formula, symmetry, case, method, remark, result, measured
AlAsO4, "F-43m, No. 216", -, DFT-PBEsol, doubtful, hole mass (harmonic mean over directions) 1.767 m_e, -
Cs2CaTeS, "Ima2, No. 46", -, DFT (r2SCAN), -, hole mass (harmonic mean over directions) 1.181 m_e; highest zone-centre vibration of the computed cell 289.8 cm⁻¹, -
CdGa2S4, "P-42m, No. 111", -, DFT (LDA), doubtful, hole mass (harmonic mean over directions) 0.798 m_e, "CdGa2S4 (I-4): hole mass = 0.59 m_e (single crystal, 10 K, analysis of measured exciton spectra)"
BaMgBiF, "P4/nmm, No. 129", -, DFT (r2SCAN), doubtful, hole mass (harmonic mean over directions) 0.393 m_e, -
CdPb3S3Se, "R3m, No. 160", -, DFT (r2SCAN), -, hole mass (harmonic mean over directions) 0.733 m_e, -
CsBaP, P4/nmm, -, SCAN+rVV10, doubtful, hole mass (harmonic mean over directions) 1.088 m_e, -
ordered Na2Se0.25S0.75, "Pm-3m, No. 221", -, mBJ, doubtful, hole mass (harmonic mean over directions) 1.764 m_e, -
Rb4SeSO6, "P3m1, No. 156", -, TASK, doubtful, hole mass (harmonic mean over directions) 7.143 m_e, -
Sr2TlInCl2Br4, "Pm, No. 6", -, rSCAN, -, hole mass (harmonic mean over directions) 2.329 m_e, -
Ag2CdSnS2Se2, "C2, No. 5", -, HISS, -, hole mass (harmonic mean over directions) 0.400 m_e, -
Be3Cd5S8, R3m, -, DFT-PBEsol, -, hole mass (harmonic mean over directions) 0.446 m_e; shear modulus (Hill average) 22.32 GPa; Young's modulus (Hill average) 60.25 GPa; elastic constant C11 88.85 GPa; elastic constant C12 46.73 GPa, -
PdPbF6, "R-3m, No. 166", -, MS0, doubtful, hole mass (harmonic mean over directions) 2.420 m_e, -
rhombohedral KNbO3, R3m, -, DFT-PBEsol, doubtful, hole mass (harmonic mean over directions) 1.649 m_e, -
In4BP5, "I-4m2, No. 119", -, DFT (r2SCAN), -, hole mass (harmonic mean over directions) 0.175 m_e, -
BeCd2Hg2Te5, "P1, No. 1", -, mBEEF, -, hole mass (harmonic mean over directions) 0.164 m_e; energy of mixing from BeCd4Te5 and BeHg4Te5 in the I-4 structure 2.205 meV/atom, -
Sc2In2YN5, "R-3m, No. 166", -, HLE17, -, hole mass (harmonic mean over directions) 0.515 m_e, -
InGaAlBSb4, I-4, -, DFT (r2SCAN), -, hole mass (harmonic mean over directions) 0.113 m_e, -
Rb2PdCl3Br, "Amm2, No. 38", -, DFT-PBEsol, doubtful, hole mass (harmonic mean over directions) 3.690 m_e, -
AgGa2PSe2, "I-4m2, No. 119", -, DFT (r2SCAN), -, hole mass (harmonic mean over directions) 0.253 m_e, -
Ag2PbI4, C2/m, -, MS0, doubtful, hole mass (harmonic mean over directions) 1.258 m_e, -
Sn2Pb3GeTe6, "P1, No. 1", -, WC, doubtful, hole mass (harmonic mean over directions) 0.082 m_e, -
MgAg2SiSe4, "I-4, No. 82", -, AK13, -, hole mass (harmonic mean over directions) 1.430 m_e, -
LaBiScAlO6, "R3, No. 146", -, DFT-PBEsol, -, hole mass (harmonic mean over directions) 2.129 m_e; shear modulus (Hill average) 81.73 GPa; Young's modulus (Hill average) 209.2 GPa; elastic constant C11 290.8 GPa; elastic constant C12 121.0 GPa, -
ScAuS2, "P3m1, No. 156", -, HISS+SOC, doubtful, hole mass (harmonic mean over directions) 0.871 m_e, -
La2O2Te, "P-3m1, No. 164", -, DFT (LDA), -, hole mass (harmonic mean over directions) 0.538 m_e, -
Ba2As2O7, Imma, -, EV93, -, hole mass (harmonic mean over directions) 1.550 m_e, -
ordered Mg0.5Cd0.5S0.5Se0.5, "P3m1, No. 156", at 1.5 GPa, AM05, -, hole mass (harmonic mean over directions) 0.453 m_e, -
CaN2Cl2, "C2/m, No. 12", -, r2SCAN+rVV10, doubtful, hole mass (harmonic mean over directions) 4.477 m_e, -
NbTe2Br2, "P-1, No. 2", -, rVV10, -, hole mass (harmonic mean over directions) 1.109 m_e; shear modulus (Hill average) 13.92 GPa; Young's modulus (Hill average) 35.66 GPa; Poisson's ratio (Hill average) 0.281, -
HfTi2GeC4, "P3m1, No. 156", -, DFT (r2SCAN), -, hole mass (harmonic mean over directions) 2.091 m_e, -
ordered Na0.75Li0.25Cl0.75Br0.25, "P4/mmm, No. 123", -, DFT-PBEsol, -, hole mass (harmonic mean over directions) 1.174 m_e; shear modulus (Hill average) 15.48 GPa; Young's modulus (Hill average) 38.77 GPa; highest zone-centre vibration of the computed cell 214.5 cm⁻¹; Poisson's ratio (Hill average) 0.253; longitudinal speed of sound in a polycrystal 4.331 km/s, -
ordered CsNa1.5Li0.5P, "Pm, No. 6", -, DFT-PBEsol, -, hole mass (harmonic mean over directions) 1.084 m_e; shear modulus (Hill average) 6.92 GPa; Young's modulus (Hill average) 18.24 GPa; highest zone-centre vibration of the computed cell 303.8 cm⁻¹; Poisson's ratio (Hill average) 0.318; longitudinal speed of sound in a polycrystal 3.017 km/s, -